DFT results

1. Li7TaS6 [R3]: LAK (remark: doubtful) CBM effective mass 1.13 m0
2. TiNBr, sheet: PBE a-axis length 3.378 Å, b lattice parameter 3.954 Å, average nearest-neighbor distance 2.216 Å, thickness t measured between outermost atomic centres 5.508 Å
3. O3-NaCoO2 [R-3m]: r2SCAN a-axis length 2.885 Å, cell length c 15.44 Å, crystal density 5.099 g/cm3, average nearest-neighbor distance 2.027 Å; vs expt.: a = 2.88, c = 15.58 Å (rhombohedral, ABCABC oxygen packing, powder)
4. anatase-type zirconium(IV) oxide: GW (G₀W₀@PBE) computed energy band gap 5.62 eV; vs expt.: ZrO2 (P21/c): band gap = 5.5 eV
5. CaPbO2 [Pmma]: r2SCAN computed smallest direct gap 1.745 eV
6. ScYSi2O7 [C2]: PBEsol heat of formation -3.31 eV per atom
7. ordered LiGaSe$_{0.5}$Te$_{1.5}$ [Fmm2, no. 42], P = 4.5 GPa: PBE a-axis length 6.470 Å, b lattice parameter 10.81 Å, cell length c 10.40 Å, crystal density 5.616 g/cm3, average nearest-neighbor distance 2.685 Å, avg. NN distance at the Li site (10 neighbors) 3.183 Å
8. CsCl-type rubidium chloride, +1.2% [110] uniaxial strain: PBEsol crystal density 3.399 g/cm3, average nearest-neighbor distance 3.353 Å, smallest first-neighbour distance of chlorine 3.353 Å, longest Cl–X distance (X = first-shell neighbor) 3.393 Å, average transverse strain -0.329 %; vs expt.: unstrained RbCl (NaCl type, Fm-3m): density = 2.76 g/cm³
9. Mn$_{2}$Fe$_{4}$CdGe [R$\bar{3}$m, no. 166]: PBE computed energy band gap 0.00 eV
10. Li$_{2}$ZnZrH$_{8}$ [P$\bar{1}$, no. 2], P = 5 GPa: PBEsol crystal density 3.088 g/cm3, average nearest-neighbor distance 1.763 Å, avg. NN distance at the Zr site (9 neighbors) 1.972 Å
11. Sr2TlAsI2 [P-6m2]: PBE cell volume per atom 39.0 Å³/atom
12. cubic titanium(II) hydride: PW91 mean magnitude of the group velocity on the Fermi surface 1.907 10⁵ m/s
13. GeSiN$_{2}$O [P1, no. 1], P1 ordered phase, 71% dissimilar pairs: MACE-MPA-0 (machine-learned potential) energy difference ΔE with respect to the Cm ordered configuration -3.807 meV/atom
14. Na$_{3}$SbSeS$_{3}$ [R3m, no. 160], under biaxial strain of -1.5% in the (0001) plane: LDA hole effective mass (harmonic mean over directions) 0.867 m0
15. Ti$_{2}$InC MAX phase: PBEsol a-axis length 3.108 Å, cell length c 14.03 Å, crystal density 6.295 g/cm3, average nearest-neighbor distance 2.330 Å; vs expt.: a = 3.13, c = 14.06 Å (MAX phase), density = 6.19 g/cm³ (X-ray diffraction)
16. SnC [P63mc]: PET-OMat-S (machine-learned potential) cell volume per atom 16.4 Å³/atom